Calculated properties

## Na2MgGeO4 (C2221)
HSE06 results
enthalpy of formation: -2.08 eV per atom

## HfTa2SiB4 (P-6m2)
PBEsol results
theoretical Eg: 0.00 eV

## La9O9(O3)(O2)4 (Cm)
r2SCAN results
incompressibility: 95 GPa

## NaSr6Ni8Ir2Zn3Si2 (P21/m)
r2SCAN+rVV10 results
mean atomic volume: 21.7 Å³ per atom

## CoAu7Bi6Sb10 (R-3)
r2SCAN results
ρ: 10.52 g/cc
decomposition energy (negative if stable): 43 meV/atom
atomisation energy per atom: 2.84 eV per atom
density of states at the Fermi energy: 0.47 per eV per atom

## Zr3FeN (Cmcm)
r2SCAN results
mean atomic volume: 16.4 Å³ per atom

## NiCuAl2 (Fm-3m), neutral copper monovacancy (VCu)
r2SCAN results
change in net magnetic moment per vacancy: 0.00 Bohr magnetons

## Ca3SnO (R-3m), (10-14) surface plane
r2SCAN results
E_surf: 0.98 J m⁻²

## CsNi3Ge3 (P-3m1), no spin
r2SCAN+rVV10 results
enthalpy of formation: -0.20 eV per atom

## FeTi4Sn3O16 (C2/m)
r2SCAN+U results
highest magnetic moment on any atom: 3.38 Bohr magnetons
magnetic energy difference ΔE = E_other − EFM (lowest-energy other order): -2 meV per magnetic atom

## Na4TeO5 (P-1), (001) surface plane
r2SCAN results
E_surf: 0.76 J m⁻²

## SnTe (R3m)
QSGW results
QSGW direct band gap: 0.45 eV
measured: SnTe (NaCl type, Fm-3m): band gap 0.3 eV

## Au2TiTe6 (P-31m)
r2SCAN+D4 results
enthalpy of formation: -0.22 eV per atom

## Bi4Nb10WTcO36 (P-1)
r2SCANh results
theoretical Eg: 2.09 eV

## Zn3BeS4 (I-42m)
r2SCAN+rVV10 results
decomposition energy (negative if stable): 10 meV/atom

## Mg3N2 (R-3c)
HSE06 results
theoretical Eg (direct): 2.31 eV
measured: Mg3N2 (Ia-3): band gap 2.8 eV